Calculated properties

crystal, space group, system, experiment, functional, calculated band gap [eV]
GaAl3BAs5, "R3m, #160", "R3m configuration, 14% heteroatomic pairs", -, hybrid DFT (HSE06), 0.99
NaAgGaBO4, I-4, -, -, DFT-PBEsol, 1.28
intermetallic Au8Li, "I4/mmm, #139", -, -, DFT (r2SCAN), 0.00
indium aluminum antimonide InAl5Sb6, "Pm, #6", "(001) plane strained biaxially by +1%, remaining dimensions unchanged", -, HSE06@PBE, 1.52
Re2MoTe6, C2/m, at 8 GPa, -, r²SCAN+rVV10, 0.00
1T-TaTe2, P-3m1, -, "TaTe2 (C2/m): band gap 0 eV (metallic, no gap)", SCAN, 0.00
cristobalite SiO2, "P41212, #92", -, SiO2 (amorphous): band gap 9.1 eV, DFT (LDA), 5.52
zinc sulfide ZnS, "P63mc, #186", -, "ZnS (phase not stated): band gap 3.68 eV (bulk, approximate value)", mBJ, 3.77
titanium palladium silicide TiPdSi, "Pnma, #62", -, -, LDA (VWN), 0.00
intermetallic Mo5Cr, "C2/m, #12", uniaxially strained by -0.5% along [010], -, DFT (r2SCAN), 0.00
NbMo3Se6Te2, "P3m1, #156", +1.6% (0001) biaxial strain, -, r²SCAN+D3(BJ), 0.00
ZrSe2O6, "P-3m1, #164", -, -, DD-RSH-CAM, 6.73
Sn4TiS4Se6, "P3m1, #156", -, -, TASK, 0.86
intermetallic Ir2Ga5, "C2/c, #15", uniaxially strained by -2% along [010], -, DFT (r2SCAN), 0.00
C12H12N2S2, "P-1, #2", 3 GPa, -, r²SCAN+rVV10, 2.29
tantalum niobium oxide TaNbO4, "R3m, #160", -, -, HSE06+D3(BJ), 0.00
strontium tin nickel fluoride SrSn2NiF8, "P2/m, #10", constrained to the SrCo2NiF8 lattice, -, HISS, 3.02
Cd3ZnS3Te, "P3m1, #156", uniaxially strained by +2% along [11-20], -, hybrid DFT (HSE06), 0.59
Ga2SiGeO6, "P31m, #157", 6 GPa, -, hybrid DFT (HSE06), 5.08
intermetallic SrLi2Au2Al2, "R-3m, #166", constrained to the SrMg2Au2Al2 lattice, -, DFT-PBEsol, 0.00
silver oxide Ag2O, "Pnma, #62", -, Ag2O (Pn-3m): band gap 1.46 eV, BEEF-vdW, 0.00
zirconium selenide Zr3Se, "Cmcm, #63", constrained to the Ti3Se lattice, -, DFT-PBEsol, 0.00
K2PdS2, Pbam, -, -, rSCAN, 1.23
TiVS2Se2, "P-3m1, #164", -, -, hybrid DFT (HSE06), 0.00